## Al2Ga2InAsP4 (#8)
HSE06@PBE results
calculated band gap: 2.21 eV

## AlInSb2(11-20) slab (#156), 8.9 Å thick layer
HSE06@PBE results
calculated band gap: 1.55 eV

## KNaF2 (R-3m)
LDA results
calculated band gap: 5.84 eV

## Cd2SSe(11-20) slab (#156), 4.2 Å thick layer
HSE06@PBE results
calculated band gap: 3.12 eV

## Pt2GeSi, (100)-oriented film, ~7 Å thick, indexed on the ordered crystal's axes, outermost Ge replaced by Ta
LDA results
calculated band gap: 0.00 eV

## layered hexagonal aluminum nitride(10-10) slab (#194), 14.3 Å thick layer
PBE+D3 results
calculated band gap: 1.73 eV
experimental value: bulk AlN (wurtzite, P63mc): band gap = 6.28 eV (300 K)

## rhombohedral germanium monoselenide(11-20) slab, 7.8 Å thick layer
HSE06@PBE results
calculated band gap: 1.12 eV
experimental value: bulk GeSe (Pnma): band gap = 1.0 eV (single crystal, optical absorption)

## LuAl3 (P63/mmc)
LDA (VWN) results
calculated band gap: 0.00 eV
experimental value: LuAl3 (Pm-3m): band gap = 0 eV (a metal, no gap)